First-principles data

## KGe₃P (space group P3m1)
r²SCAN results
E_form: -0.15 eV per atom

## hübnerite (WMnO₄)
a learned potential, at 300 K with vibrations, on a structure that the potential relaxed and DFT didn't results
MLIP atomic volume at 300 K with phonon contributions: 11.58 Å3/atom
expt.: volume 11.53 Å³/atom (diffraction)

## CeHfO₄ (cerium hafnium oxide) (space group P2₁)
r2SCAN, of the electrons alone, at long wavelengths results
index of refraction: 2.445
birefringence magnitude: 0.044

## KTcO₃ (potassium technetium oxide) (space group Pm3̄m)
r²SCAN results
volume: 11.7 Å3/atom

## InGa2Se3 (space group C2/m)
r2SCAN+rVV10 results
total magnetic moment per atom: 0.00 μB/atom

## Th₂Se₅ (thorium selenide) (space group P4₂/nmc)
rev-vdW-DF2 results
calculated density: 8.37 g cm⁻³
decomposition energy (negative if stable): -64 meV atom⁻¹
density of states at the Fermi level: 0.09 per eV per atom
expt.: density 8.34 g/cm³ (tetragonal, calculated from X-ray cell)

## CaSO₄·2H₂O (space group C2/c)
r²SCAN results
calculated density: 2.33 g cm⁻³
atomization energy per atom: 4.32 eV per atom
expt.: density 2.32 g/cm³ (gypsum, 293 K)

## Ba-Pt-Bi compound BaPtBi (space group P6₃/mmc)
r2SCAN+rVV10 results
volume: 30.9 Å3/atom

## TiMoO2(PO4)2 (space group P4/n)
r2SCAN+rVV10 results
total magnetic moment per atom: 0.00 μB/atom

## Na₂K₂Se₃S₃ (space group P1)
r2SCAN+rVV10 results
total magnetic moment per atom: 0.00 μB/atom

## rhombohedral double perovskite OsCrSr₂O₆
r²SCAN results
E_form: -2.43 eV per atom

## Hg₂WO₄ (mercury tungsten oxide) (space group C2/c)
r2SCAN+D4 results
total magnetic moment per atom: 0.00 μB/atom

## Ba3SrIrPt3 (space group P63/mmc)
r2SCAN+rVV10 results
calculated density: 9.10 g cm⁻³
decomposition energy (negative if stable): 51 meV atom⁻¹
atomization energy per atom: 5.00 eV per atom
density of states at the Fermi level: 0.28 per eV per atom

## K-Hg-Tl compound KHg₂Tl₂ (space group I4/mmm)
r²SCAN results
total magnetic moment per atom: 0.00 μB/atom

## Ca-Pd-Cu-Be compound CaPdCu₂Be₂ (space group Imma), spin-unpolarized
r²SCAN results
E_form: -0.28 eV per atom

## LiRh₄AlGe₂ (lithium rhodium aluminum germanide) (space group P4/mmm)
r²SCAN results
theoretical VBM–CBM gap: 0.00 eV

## Sr-In-Ga compound SrIn₂Ga₂ (space group I4/mmm), element: Sr
PBEsol, harmonic results
Sr RMS thermal displacement per Cartesian direction at 298 K from PBEsol: 0.125 Å

## MgTiB4 (space group P6/mmm)
r²SCAN results
r2SCAN resistivity of a square wire of width 8 nm at 300 K: 19.8 μΩ-cm

## PbTeO₃ (space group R3m)
HSE results
E_form: -0.98 eV per atom

## RbSiHF₆ (space group P1)
r²SCAN results
total magnetic moment per atom: 0.00 μB/atom

## ZnLi₂GeO₄ (space group Pmn2₁)
r2SCAN+rVV10 results
E_form: -2.08 eV per atom

## BeAl2SnAs4 (space group I-4)
r²SCAN results
total magnetic moment per atom: 0.00 μB/atom

## MnF₄ (manganese fluoride) (space group I4̄2d)
r2SCAN+U results
theoretical VBM–CBM gap: 2.54 eV

## Zn₂NH₂Br₃ (space group Pc)
r2SCAN, of the electrons alone, at long wavelengths results
birefringence magnitude: 0.023
index of refraction: 1.845

## LaIn₂I₅ (lanthanum indium iodide) (space group Amm2)
a calculation of effective masses (r2SCAN on HSE06+D3's structure, without spin-orbit coupling) results
effective hole mass m_h* along the direction of smallest mass: 0.28 m₀
DOS effective mass m_d* for holes: 1.45 m₀
separation ΔE between the top valence band and the next lower band at the hole band edge: 0.17 eV
smallest energy separation to the next band among states near the valence band maximum: 0.01 eV
absolute VBM offset between spin channels: 0.00 eV

## LuLi₂SbS₄ (space group R3̄m)
HSE results
volume: 19.8 Å3/atom

## CoMoN₂ (cobalt molybdenum nitride) (space group R3m)
r²SCAN results
calculated density: 7.96 g cm⁻³
decomposition energy (negative if stable): 45 meV atom⁻¹
atomization energy per atom: 5.29 eV per atom

## NbBeB (space group P-6m2)
GGA-PBEsol results
electrical resistivity at 300 K: 13.6 μΩ-cm

## Al2Ge2O7 (space group C2/m)
HSE results
total magnetic moment per atom: 0.00 μB/atom

## YPbO₂Cl (space group I4mm)
r²SCAN results
calculated density: 6.17 g cm⁻³

## NbMoSe (niobium molybdenum selenide) (space group P4/nmm)
r2SCAN+D4 results
volume: 18.5 Å3/atom

## LiBi2SbO6 (space group R3)
GGA-PBEsol results
high-frequency dielectric constant ε_∞: 5.63
min. optical phonon freq. (Γ point): 80 cm⁻¹
top of the phonon spectrum at Γ with the LO–TO correction applied: 630 cm⁻¹
mean polar phonon frequency: 122 cm⁻¹